DFT results

Task: estimate the LDA result for ScAl3O6 (R3) (remark: doubtful).
Answer: hole eff. mass (directional harmonic avg.) 1.047 m_0

In the lab, BaI2 (Pnma) shows a volume of 42.18 Å³/atom (diffraction).
Task: estimate the r²SCAN+D3(BJ) result for BaI2 (P-3m1).
Answer: average volume per atom 52 Å^3/atom

Task: estimate the LDA result for Ca3SnI8 (P3m1) (+1% biaxial strain in (0001), no Poisson relaxation).
Answer: strain energy Es 1.064 meV/atom and average in-plane stress (tensile positive) 0.442 GPa

Task: estimate the PBE result for VNbCN (R3m).
Answer: formation energy per atom -0.8 eV/atom

Task: estimate the PBE+D3(BJ) result for AuTe2Cl (Cmcm).
Answer: calculated band gap 0.0 eV

Task: estimate the PET-OMAD-S (machine-learned potential) result for Na3Sb (P63/mmc) (fixed Na3As cell).
Answer: stiffness matrix element C44 11.37 GPa, ν_VRH 0.279, vL (polycrystal) 4.298 km/s, transverse wave speed cT in a polycrystalline solid 2.379 km/s and elastic-constant Debye temperature TD 270.4 K

Task: estimate the MEAM (force field) result for moissanite-6H (SiC) (P63mc symmetry prior to optimization).
Answer: relative energy vs. the R3m polymorph -1.14 meV/atom

Q: What does r2SCAN give for Ag3Cu3Sn2 (P-6m2) (ε_[1-100] = -2.4%, uniaxial)?
A: The mean strain normal to the load axis is 0.911 %.

Q: What does LDA give for SrSnS3 (Pnma) (ε_[100] = +4.5%, uniaxial)?
A: The calculated min. direct gap is 0.891 eV.

Q: What does r2SCAN give for Pb2SnTiO6 (P4/mmm) (remark: doubtful: it includes the strain energy of another functional's geometry)?
A: The formation energy per atom is -2.1 eV/atom.

Q: What does PBEsol give for In3GaTe2Se2 (C2) (-2.4% strain along the [001] axis, no transverse cell relaxation)?
A: The strain energy Es is 3.779 meV/atom and the longitudinal stress in uniaxial tension (+) or compression (−) is -1.800 GPa.

Experimentally, InN (P63mc) has a formation enthalpy of -4.8 kcal/mol (298 K).
Task: estimate the PBE result for rock salt InN.
Answer: formation energy per atom 0.3 eV/atom

Q: What does PBE+D3(BJ) give for As4O3S3 (C2)?
A: The B0 is 18 GPa.

Q: What does GFN1-xTB (tight binding) give for WMo3S6Se2 (Pmm2) (strained +1.2% in shear between [100] and [001]) (remark: doubtful: it relaxed to a cell whose proportions differ from the given one's by over 8%)?
A: The strain energy Es is 0.491 meV/atom and the shear stress σs is 0.725 GPa.

Q: What does PBEsol give for In2Te5 (I4/m) (+0.75% uniaxial strain along [001]) (remark: doubtful)?
A: The static dielectric constant ε0 is 24.

Task: estimate the PET-OMAD-S (machine-learned potential) result for zinc-blende AlP (F-43m).
Answer: average volume per atom 20 Å^3/atom